Computed values

HSE06 run on orthorhombic HoScO₃ (holmium scandate) (Cmcm) (remark: 4f levels left out) finished: theoretical E_gap = 3.8 eV; vs measured: HoScO3 (Pnma): band gap = 5.95 eV (film, ellipsometry)
r²SCAN+U run on triclinic CeU₂O₆ (P-1) finished: theoretical E_gap = 0.1 eV
HSEsol run on Cs2PdBrCl4 (P4/mmm) finished: maximum local magnetic moment = 0.24 μ_B, saturation magnetization = 0.02 T
r2SCAN run on Zn2As2O7 (C2/m) finished: ΔEf = -1.5 eV per atom
r2SCAN run on CaC2 (C2/m) finished: crystallographic density Dx = 2.19 g/cm^3, energy above the convex hull of competing phases = 103 meV per atom, E_coh = 5.90 eV per atom; vs measured: CaC2 (I4/mmm): density = 2.22 g/cm³ (specific gravity)
r²SCAN0 run on Rb2NaBF6 (Fm-3m) finished: net magnetization = 0.0 μ_B/atom
HSEsol run on orthorhombic KAlS₂ (P2₁2₁2₁) finished: theoretical Eg^dir = 4.82 eV, crystallographic density Dx = 2.21 g/cm^3, energy above the convex hull of competing phases = 46 meV per atom
HSE06 run on monoclinic NbSeSCl₂ (Cm) finished: theoretical E_gap = 2.0 eV
r²SCAN+rVV10 run on orthorhombic Tl₄HgSe₃ (Ibam) finished: net magnetization = 0.0 μ_B/atom
r2SCAN run on orthorhombic K₂NaOsO₆ (Fmm2) finished: volume per atom = 15 A^3/atom
PBE run on cubic YMgCu₄ (F-43m) finished: shear modulus μ = 44.4 GPa, Young modulus = 115 GPa
PBE run on trigonal ZnHf(BO₃)₂ (P-31c) finished: net magnetization = 0.0 μ_B/atom
r2SCAN run on CoGa4 (I4/mmm) finished: crystallographic density Dx = 6.73 g/cm^3, energy above the convex hull of competing phases = 134 meV per atom, E_coh = 3.23 eV per atom, total density of states (TDOS) at EF = 0.59 per eV per atom
PBE run on ScBe2 (P6/mmm) finished: volume per atom = 14 A^3/atom
r2SCAN run on trigonal BaGa₂H (P3m1) finished: crystallographic density Dx = 5.35 g/cm^3, energy above the convex hull of competing phases = 77 meV per atom, E_coh = 3.00 eV per atom, total density of states (TDOS) at EF = 0.08 per eV per atom
HSE06 run on rhombohedral KCuSe (R-3c) finished: theoretical Eg^dir = 3.03 eV